Calculated properties

Q: What does r²SCAN give for rhombohedral CdPbSTe in R3m, no. 160 (in the unit cell of CdSnSTe)?
A: The mean NN distance is 2.891 Å and the average nearest-neighbor distance at the 6-coordinate Pb site is 3.080 Å.

Task: estimate the GGA-PBEsol result for wurtzite MgO.
Answer: G_Hill 41.09 GPa, E_Hill 110.0 GPa, single-crystal elastic constant C11 195.3 GPa, single-crystal elastic constant C12 104.2 GPa and single-crystal elastic constant C13 99.87 GPa
Experimentally, MgO (Fm-3m) has a shear modulus of 130 GPa. Experimentally, MgO (phase not stated) has a Young's modulus of 310 GPa (single crystal, 298 K, whisker, along whisker axis).

Q: What does GGA-PBEsol give for Tl3AsS3 in R3m (-1% biaxial strain in the (11-20) plane)?
A: The mh* (harmonic average over directions) is 0.360 m_0, the E_strain is 0.681 meV/atom and the ⟨σ∥⟩ (tension positive) is -0.414 GPa.

Q: What does rev-vdW-DF2 give for HfO2 in Pca21 (+1.6% uniaxial strain along [010], other dimensions held)?
A: The mh* (harmonic average over directions) is 1.755 m_0, the E_strain is 3.485 meV/atom and the uniaxial stress σ (positive in tension) is 6.346 GPa.

Q: What does WC give for alpha-MgH2?
A: The V/N is 10 Å³ per atom.
Experimentally, it has a volume of 10.27 Å³/atom (diffraction).

Q: What does LDA give for hexagonal InGaO3 in P63/mmc, no. 194 (under biaxial strain of -0.8% in the (0001) plane)?
A: The me* is 0.21 m_0.

Task: estimate the GGA-PBEsol result for cubic Ti in Im-3m, no. 229 (remark: doubtful: the cell is unstable against strain in DFT).
Answer: single-crystal elastic constant C11 101.3 GPa, single-crystal elastic constant C12 119.6 GPa and single-crystal elastic constant C44 40.45 GPa

Q: What does SevenNet-l3i5 (machine-learned potential) give for orthorhombic Na6Cl5Br in Cmmm, no. 65 (under biaxial strain of -1% in the (010) plane)?
A: The E_strain is 0.754 meV/atom and the ⟨σ∥⟩ (tension positive) is -0.522 GPa.

Q: What does WC give for LaTaO4 in Cmc21?
A: The V/N is 13 Å³ per atom.
In experiments on it, the volume is 13.70 Å³/atom (diffraction).

Task: estimate the GGA-PBE result for tetragonal TiNbO4 in P-4m2, no. 115 (at 7.5 GPa).
Answer: net magnetic moment μ 0.2 Bohr magnetons per atom

Task: estimate the GGA-PBE result for trigonal WMoAl10 in P312, no. 149 (biaxially strained by +2% in the (10-10) plane, cell otherwise fixed).
Answer: density of states N(E) averaged over approximately EF ± 0.4 eV 0.205 states/eV per atom, E_strain 11.35 meV/atom and ⟨σ∥⟩ (tension positive) 5.670 GPa

Q: What does GW (G0W0 from LDA) give for tetragonal CaCl2 in P42/mnm, no. 136?
A: The theoretical lowest direct bandgap is 8.178 eV.
When CaCl2 (Pnnm) is measured, the band gap is 10.5 eV (single crystal, XPS and quantum yield).

Q: What does GGA-PBE give for monoclinic W3Ag in P2/m, no. 10 (-3% uniaxial deformation along [010])?
A: The density of states N(E) averaged over approximately EF ± 0.2 eV is 0.617 states/eV per atom, the E_strain is 5.657 meV/atom and the uniaxial stress σ (positive in tension) is -3.464 GPa.

Task: estimate the rev-vdW-DF2 result for monoclinic RuCoSi2 in P21, no. 4 (remark: doubtful: it includes the strain energy of another functional's geometry).
Answer: formation enthalpy -0.5 eV per atom

Task: estimate the LDA (VWN) result for α-GeSe.
Answer: theoretical Eg 0.6 eV
As measured, it has a band gap of 1.0 eV (single crystal, optical absorption).

Q: What does GGA-PBEsol give for trigonal YGdO3 in P3m1, no. 156 (+2% uniaxial deformation along [1-100])?
A: The lattice constant a is 3.714 Å, the unit-cell parameter c is 5.796 Å, the mass density is 7.178 g/cc, the mean NN distance is 2.274 Å, the shortest Gd–neighbor distance in the first coordination shell is 2.223 Å and the distance from gadolinium to the furthest atom in its first coordination sphere is 2.639 Å.

Q: What does GGA-PBEsol give for orthorhombic InGa5As6 in Pmm2, no. 25 (shear strain of +4.5% between the [001] and [100] directions)?
A: The mean NN distance is 2.453 Å, the shortest As–neighbor distance in the first coordination shell is 2.436 Å and the distance from arsenic to the furthest atom in its first coordination sphere is 2.615 Å.

Task: estimate the GGA-PBEsol result for Ba2ZnMoO6 in Fm-3m (-2.25% biaxial strain in the (001) plane, other dimensions held) (remark: doubtful).
Answer: mh* (harmonic average over directions) 0.737 m_0

Task: estimate the GGA-PBEsol result for CuNbO3 in R-3.
Answer: theoretical Eg 1.2 eV
When CuNbO3 (C2/m) is measured, the band gap is 2.0 eV (approximate value).

Q: What does GGA-PBEsol give for IrCo2Ni in P3m1?
A: The average Fermi velocity is 2.680 10⁵ m/s, the spin polarization near EF is -25.99 % and the largest local magnetic moment (spin contribution) is 1.818 Bohr magnetons.

Q: What does SevenNet-0 (machine-learned potential) give for rhombohedral CdRuP2 in R3m, no. 160 (remark: doubtful: it relaxed to a cell whose proportions differ from the given one's by over 8%)?
A: The V/N is 18 Å³ per atom.

Q: What does vdW-DF-cx give for orthorhombic NiCuZn2 in Pmmm, no. 47 (remark: without LO-TO splitting)?
A: The highest optical phonon frequency at Γ is 261 cm-1.

Task: estimate the GGA-PBEsol result for HfCo5NiGe6 in Cmm2.
Answer: V/N 13 Å³ per atom

Q: What does LDA give for monoclinic MoCrC2Te2 in P2/m, no. 10 (remark: doubtful: it includes the strain energy of another functional's geometry)?
A: The formation enthalpy is 0.8 eV per atom.